First-principles data

GGA-PBEsol predicts that Pb2Hg3S4Se (Imm2) has an electron effective mass of 0.34 m_e.
GGA-PBE gives NbWSn$_2$Te$_8$ (P3m1, trigonal) (at 6 GPa) a mean density of states in a window of roughly ±0.4 eV centred on E$_F$ of 0.541 states/eV per atom.
MACE-MPA-0 (machine-learned potential) gives ZnIn$_2$GeO$_6$ (P$\bar{6}$m2, hexagonal) a bulk modulus B$_0$ of 114 GPa.
GGA-PBEsol predicts that InBN$_2$ (P$\bar{6}$m2, hexagonal) has a volume of 11.5 Å^3/atom.
Experimentally, InP (F-43m) has a band gap of 1.35 eV (cubic (-43m)). GW (G₀W₀@PBEsol) gives ZB InP a computed bandgap energy of 0.90 eV.
Experimentally, PbSnO3 (Fd-3m) has a volume of 15.39 Å³/atom (diffraction). GGA-PBEsol predicts that cubic perovskite PbSnO$_3$ has a volume of 13.5 Å^3/atom.
RPBE gives Zr$_2$NTe (Pmm2, orthorhombic) (+3% (100) biaxial strain) a volume of 19.7 Å^3/atom.
PET-OMAD-S (machine-learned potential) predicts that Ir$_2$B$_3$ (C2/m, monoclinic) (uniaxial strain ε = +1.5% along [001]) has a volume of 9.9 Å^3/atom.
rSCAN predicts that NbNi$_9$Al$_2$ (P4/mmm, tetragonal) (remark: doubtful) has a mean density of states in a window of roughly ±0.4 eV centred on E$_F$ of 0.472 states/eV per atom.
PET-OMat-S (machine-learned potential) predicts that PbSi$_7$C$_8$ (P3m1, trigonal) (at 10 GPa) has a lowest q = 0 optical phonon frequency ν$_{opt}$ (minus sign if imaginary) of 56.39 1/cm.
MACE-MPA-0 (machine-learned potential) gives K$_2$SnO$_2$ (Immm, orthorhombic) (remark: without LO-TO splitting) a highest optical phonon frequency at Γ of 312 1/cm.
WC predicts that Ga$_3$AlPBi$_3$ (Cm, monoclinic) (using the Ga$_3$AlPSb$_3$ cell parameters) has a mean density of states in a window of roughly ±0.2 eV centred on E$_F$ of 0.069 states/eV per atom.